When tetragonal Li2MgSiTe4 (I-42m) is calculated with r2SCAN+rVV10, the mean atomic volume is 29.9 A^3/atom.

We ran DFT-LDA on tetragonal Y3Au2 (P4/mbm) and found that its enthalpy of formation is -0.76 eV per atom.

When orthorhombic Ge2(SH)2S3 (Fdd2) is calculated with r2SCAN+rVV10, the enthalpy of formation is -0.31 eV per atom.

When orthorhombic PSCl (Cmce) is calculated with HSE, the calculated bandgap is 3.17 eV.

When SrThNb2O8 (C2) is calculated with r²SCAN, the highest Γ-point phonon frequency without LO–TO splitting is 810 cm-1, the position of the strongest Raman peak between 700 and 1400 cm⁻¹ is 810 cm-1, the differential Raman cross-section per unit volume of the most intense peak between 700 and 1400 cm⁻¹ is 277.5 10⁻⁹ per cm and steradian, the differential Raman cross-section per unit volume summed over all non-LO lines between 700 and 1400 cm⁻¹ is 294.9 10⁻⁹ per cm and steradian and the Raman area ratio A_peak/A_total (strongest peak within 700–1400 cm⁻¹ over full spectrum) is 24 %.

In the lab, SrCu2O2 (I41/amd) shows a band gap of 3.2 eV (p-type). When tetragonal SrCu2O2 (I4_1/amd) is calculated with HSE, the calculated direct band gap is 3.19 eV.

When cubic TlB6 (Pm-3m) is calculated with isotropic Eliashberg theory in PBEsol, the isotropic Eliashberg T_c is 4.1 K.

As measured, LiCuO (I4/mmm) has a volume of 11.50 Å³/atom (diffraction). We ran r²SCAN on cubic LiCuO (F-43m) and found that its mean atomic volume is 9.7 A^3/atom.